Within GGA-PBE, PdSeS (Pca21) (+0.8% biaxial strain in the (001) plane) is found to have a calculated band gap of 0.00 eV. Experimentally, unstrained PdSeS (alloy, Pbca) has a band gap of 0.65 eV.
Au₂AgSn (P6̄m2) (at the lattice parameters of Au₂CuSn) was studied in GGA-PBE, where its calculated band gap equals 0.00 eV.
Within HSE06@PBE, Hf₃ZrO₈ (Pm3̄m) is found to have a calculated band gap of 5.36 eV.
Within PBEsol0, Na₅Cl₄Br (I4/mmm) is found to have a calculated band gap of 6.65 eV.
Co₂FeTl (Fm3̄m) was studied in GGA-PBEsol, where its calculated band gap equals 0.00 eV.
Within GW (G₀W₀@PBE), rock-salt LiH (under +3.6% shear between [110] and [001]) is found to have a calculated band gap of 4.83 eV.
Within LAK, TaNb₂N₃ (P6̄m2) ((0001) plane strained biaxially by +2.25%) is found to have a calculated band gap of 0.00 eV.
Within TPSS, CdZn₃Se₄ (R3m) is found to have a calculated band gap of 0.93 eV. In experiments on CdZn3Se4 (alloy, F-43m), the band gap is 2.46 eV (film, 15 K, photoluminescence).
Ga₂AlP₂As (P3m1) (uniaxial strain ε = -1% along [11̄00]) was studied in HSE06@PBE, where its calculated band gap equals 2.04 eV.
Fe6PtAu (P4/mmm) was studied in LDA, where its calculated band gap equals 0.00 eV.
Na₂TiMoO₆ (R3) was studied in GW (G₀W₀@PBE), where its calculated band gap equals 3.28 eV.
Within MS2, CuPt-ordered In₂PAs is found to have a calculated band gap of 0.44 eV.